Simulation summary

We ran DFT-r2SCAN on tungsten disilicide [Cccm] and found that its ρ_calc is 9.93 g/cc, its energy above the convex hull of competing phases is 41 meV atom⁻¹, its E_coh per atom is 6.04 eV atom⁻¹ and its N(EF) is 0.03 per eV per atom. As measured, WSi2 (tetragonal, I4/mmm) has a density of 9.87 g/cm³ (theoretical density).
When a (100)-oriented surface of ZnBeS2 [P-4m2] is calculated with DFT-r2SCAN, the E_surf is 0.6 J m-2.
We ran DFT-r2SCAN on DyLuNi3P3O [P4/nmm] and found that its V/N is 14 Å³/atom.
We ran DFT-r2SCAN on Al3Ti4N7 [P3m1] (spin-orbit: if heavy) and found that its ω_log (r2SCAN, with any SOC correction) is 18.8 meV, its r2SCAN London penetration depth λL in the clean limit, including any SOC correction is 100 nm, its clean-limit coherence length (r2SCAN, with any SOC correction) is 10 nm, its r2SCAN Fermi-surface spread of the superconducting gap Δk, including any spin-orbit correction is 34 % and its product λ⟨ω²⟩ of EPC constant and mean square phonon frequency in r2SCAN, with any SOC correction is 1111 meV².
We ran DFT-r2SCAN on fergusonite yttrium niobate and found that its V/N is 12 Å³/atom. Experiment gives YNbO4 (C2/c) a volume of 12.22 Å³/atom (diffraction).
We ran r2SCAN+rVV10 on RbBeP [P63/mmc] and found that its net magnetization is 0.0 Bohr magnetons per atom.
When Ta13Nb2 [P42/mnm] is calculated with DFT-PBEsol, the bulk elastic modulus is 203 GPa.
We ran DFT-r2SCAN on a (110)-oriented surface of BiScO4 [P2/c] and found that its E_surf is 1.0 J m-2.
We ran DFT-HSE06 on Lu3Mg2GaTi2O12 [I41/acd] and found that its calculated minimum direct band gap is 5.17 eV.
We ran r2SCAN+D4 on iodine bromide [Pnma] and found that its V/N is 36 Å³/atom.
When silicon arsenide [R3m] is calculated with r2SCAN+D4, the ρ_calc is 3.73 g/cc and the energy above the convex hull of competing phases is 15 meV atom⁻¹. Experiment gives SiAs (C2/m) a density of 3.76 g/cm³.
When BeAlSiO3N [P63/m] is calculated with DFT-r2SCAN, the highest principal lattice thermal conductivity (LTC) at 300 K from an r2SCAN phonon BTE calculation is 97.97 W m-1 K-1.